First-principles data

We ran LDA on a sheet of Bi2S3 and found that its calculated band gap is 1.0 eV.

We ran WC on a (001)-oriented surface of HfTa2Ge2Si4 (C222) (d_slab = 6.7 Å) (remark: doubtful: it includes the strain energy of another functional's geometry) and found that its surface energy is 2.7 J/m2.

When Ti2CN (R-3m) is calculated with TPSS, the density of states within about 0.4 eV of the Fermi level is 0.333 states/eV per atom.

When a sheet of Hf2Sn2Se3S5 (Cm) (2 layers) is calculated with PBE (remark: doubtful), the work function is 6.4 eV.

We ran optB86b-vdW on ThTl3 (Pm-3m) (remark: doubtful) and found that its density of states within about 0.2 eV of the Fermi level is 0.739 states/eV per atom and its mean Fermi velocity is 5.159 10⁵ m/s.

When the (110) surface of FeCo4 (I4/mmm) (7.1 Å film) is calculated with PBE, the net moment is 1.9 μB/atom.

We ran PBE on Ca8Bi3SbO2 (Amm2) and found that its mean electron mass is 0.22 m_e.

We ran r²SCAN on a (010)-oriented surface of CoCuSi2 (Pmc2_1) (d_slab = 16.9 Å) and found that its density of states within about 0.2 eV of the Fermi level is 0.397 states/eV per atom.

When the point defect Al_Ge in Ti3VSi2Ge2 (Pmmm) (ε_biaxial = -1.6%, strain plane (001) in the ordered-cell basis, Al doping level 12.5%) is calculated with LDA, the density of states within about 0.4 eV of the Fermi level is 0.713 states/eV per atom.

When Mo3NbS8 (P-6m2) is calculated with optB88-vdW, the density of states within about 0.4 eV of the Fermi level is 0.188 states/eV per atom.

We ran PET-OMat-S (machine-learned potential) on ordered Zr0.5Ti0.5Si (Pmc2_1) and found that its volume is 16 Å³/atom.

When the (0001) surface of 4H-Ge (P63/mmc) (13.4 Å film, hydrogen-capped) is calculated with HSEsol, the electron affinity is 4.0 eV.

In experiments on HfO2 (phase not stated), the electron affinity is 2.7 eV. We ran PBE on the (100) surface of HfO2 (Pca21) (7.8 Å film) and found that its electron affinity is 2.9 eV.

We ran PBE+D3 on a sheet of Bi5SbSeTe8 (Cm) (2 layers) and found that its electron affinity is 4.4 eV.

We ran rev-vdW-DF2 on a 2D slab of graphite (carbon) (P6_3/mmc) (5-layer stack) (remark: doubtful) and found that its cleavage energy is 0.4 J/m2.

When ordered Pb5Zn0.5Cd0.5Te6 (C2/m) is calculated with r²SCAN, the mean electron mass is 0.23 m_e.

We ran r²SCAN on a (001)-oriented surface of wolframite indium orthotantalate (P2/c) (d_slab = 7.8 Å) and found that its mean distance to the nearest neighbour is 1.936 Å, its distance between the film's outermost nuclei is 6.875 Å and its shortest distance between two atoms is 1.826 Å.

We ran PBEsol on the point defect H_i⁰ in iridium(IV) oxide (P4_2/mnm) (supercell size: 24 atoms) and found that its density of states within about 0.4 eV of the Fermi level is 0.437 states/eV per atom.

We ran PBEsol on a (11-20)-oriented surface of Pb4SnS2Te3 (R-3m) (d_slab = 4.4 Å) and found that its electron affinity is 3.5 eV.

We ran PBEsol on a (100)-oriented surface of LaAlTe3 (I-4m2) (d_slab = 4.4 Å) and found that its ionization energy is 4.6 eV.

As measured, bulk GeS0.5Se0.5 (alloy, Pnma) has a smallest direct gap of 1.38 eV (polarised absorption and photoreflectance). We ran HSE06@PBE on a 2D slab of ordered GeS0.5Se0.5 (Pmc2_1) (4-layer stack) and found that its calculated smallest direct gap is 1.488 eV.

We ran LDA on a (110)-oriented surface of TiGeSi (Fdd2) (d_slab = 10.6 Å) and found that its density of states within about 0.2 eV of the Fermi level is 0.507 states/eV per atom.

When the (11-20) surface of NiCuAl3 (P3m1) (6.1 Å film) is calculated with LDA, the density of states within about 0.2 eV of the Fermi level is 0.357 states/eV per atom.

When Hf4CN2 (I-4m2) is calculated with PBEsol, the density of states within about 0.2 eV of the Fermi level is 0.562 states/eV per atom.

When the point defect As_Se in ordered W0.5Mo0.5Se0.5S0.5Te (P3m1) (substituted fraction x = 1/4) is calculated with PET-OMat-S (machine-learned potential) (remark: doubtful: it includes the strain energy of another functional's geometry), the substitution energy is 1.2 eV.

We ran PBE on the point defect N_i⁰ in TaNbCN (P3m1) (supercell size: 36 atoms) and found that its density of states within about 0.4 eV of the Fermi level is 0.391 states/eV per atom.

We ran PBE on CsCl-type TaW and found that its density of states within about 0.4 eV of the Fermi level is 0.729 states/eV per atom.

When YSc4AlN6 (Pm) is calculated with PBE (remark: doubtful: the gap is so narrow that the bands may be inverted), the hole mass (harmonic mean over directions) is 0.414 m_e.

When a 2D slab of ordered AlTe0.5Se0.5 (R3m) (2-layer stack) is calculated with PBE+D3(BJ) (remark: doubtful), the electron affinity is 3.7 eV.

When ordered Cd0.5Zn0.5S0.75Te0.25 (P3m1) is calculated with PET-OMAD-S+D3(BJ) (machine-learned potential), the shear modulus (Hill average) is 18.23 GPa, the Young's modulus (Hill average) is 49.82 GPa, the elastic constant C11 is 80.94 GPa, the elastic constant C12 is 50.60 GPa, the elastic constant C13 is 44.41 GPa and the elastic constant C33 is 124.1 GPa.

We ran PBE on a 2D slab of ReAg2Cl6 (R-3) (thickness 1 layer) and found that its electron affinity is 5.4 eV.

We ran B3LYP on ScBiO2Se (Cmcm) (remark: doubtful: it includes the strain energy of another functional's geometry) and found that its energy of mixing from Bi2O2Se and Sc2O2Se in the I4/mmm structure is 36.27 meV/atom.